Calculated properties

DFT (r2SCAN) run on UB6O12 (Pc) finished: bulk modulus = 40 GPa
DFT (r2SCAN) run on KTa4BTe4 (Ima2) finished: energy of formation = -0.7 eV/atom
r2SCAN+rVV10 run on orthorhombic Cs2Te2 (No. 64) finished: volume = 46 Å³/atom
derived from HSE06, and from the study of self-trapping (r2SCAN, with the carrier's self-interaction removed) run on Na3Ge3TaSi2O14 (P1) finished: calculated band gap less the depth of the self-trapped hole's level = 3.04 eV
r2SCAN+rVV10 run on monoclinic Cd3K2Te4 (100) surface (No. 6) (remark: may be polar) finished: surface energy = 0.4 J/m2
DFT (r2SCAN) run on trigonal CrLiTe2 (No. 164), H_i defect finished: binding energy of one added H atom = -1.27 eV, volume that one added H atom takes up = 9.5 Å³, change of the cell's net moment with one H atom added = 1 μB
DFT (r2SCAN) run on orthorhombic Pd3Cs2Se4 (No. 69) finished: volume = 30 Å³/atom
DFT (r2SCAN) run on wolframite-type magnesium molybdate finished: net moment = 0.0 μB/atom
hybrid DFT (HSE06) run on rhombohedral HgAsP (No. 160) finished: calculated band gap = 0.9 eV
DFT (r2SCAN) run on rhombohedral Mg32TeSe25S6 (No. 160) finished: energy of formation = -1.5 eV/atom
DFT (r2SCAN) run on Y5IrSn3 (P63/mcm) finished: volume = 27 Å³/atom
r2SCAN+rVV10 run on HfS2 (Ibam), (110) surface finished: surface energy = 0.1 J/m2
DFT-PBEsol run on tetragonal Bi2NiLa4 (100) surface (No. 122), non-spin-polarized finished: surface energy = 0.8 J/m2
a learned potential, on slabs that it relaxed and DFT didn't run on rhombohedral Sn2NaAs2 (No. 166), face: (0 0 1) finished: mean surface energy of the equilibrium shape, from slabs that a learned potential relaxed and DFT didn't = 0.63 J/m², share of the equilibrium shape on its main form of face, from slabs that a learned potential relaxed and DFT didn't = 30 %, flatness of the equilibrium shape, from slabs that a learned potential relaxed and DFT didn't = 1.09, elongation of the equilibrium shape, from slabs that a learned potential relaxed and DFT didn't = 1, sphericity of the equilibrium shape, from slabs that a learned potential relaxed and DFT didn't = 0.95, share of the equilibrium shape on {001}, from slabs that a learned potential relaxed and DFT didn't = 13 %
DFT (r2SCAN) run on tetragonal Cu3Ir5Sc8Ba2 (No. 139) finished: bulk modulus = 31 GPa
DFT (r2SCAN) run on Y3AlO6 (P21/c) finished: net moment = 0.0 μB/atom
r2SCAN+rVV10 run on tetragonal SnBaAs2 (No. 122) finished: net moment = 0.0 μB/atom
hybrid DFT (HSE06) run on PtTi4O10 (I41/a) finished: calculated least direct gap = 3.12 eV
DFT (r2SCAN) run on orthorhombic Pd4CsTe2 (No. 65) finished: bulk modulus = 38 GPa
DFT (r2SCAN) run on rhombohedral tricalcium phosphate (Ca3(PO4)2) (No. 148) finished: bulk modulus = 112 GPa; vs experimental value: Ca3(PO4)2 (R-3m): bulk modulus 100.2 GPa (powder, 300 K, synchrotron XRD in diamond-anvil cell to 40 GPa)
DFT (r2SCAN) run on tetragonal Al2Fe4TaTi (No. 123), H_i defect finished: binding energy of one added H atom = 0.15 eV, volume that one added H atom takes up = 2.3 Å³, change of the cell's net moment with one H atom added = -1.1 μB, net moment lost on adding one H atom = 1.10 μB
hybrid DFT (HSE06) run on orthorhombic PtBeBr6 (No. 72) finished: calculated band gap = 2.0 eV
DFT (r2SCAN) run on hexagonal PtZrGe (10-10) surface (No. 187) finished: surface energy = 1.3 J/m2
HSE06+D3 run on rhombohedral RhBiO3 (No. 148) finished: volume = 14 Å³/atom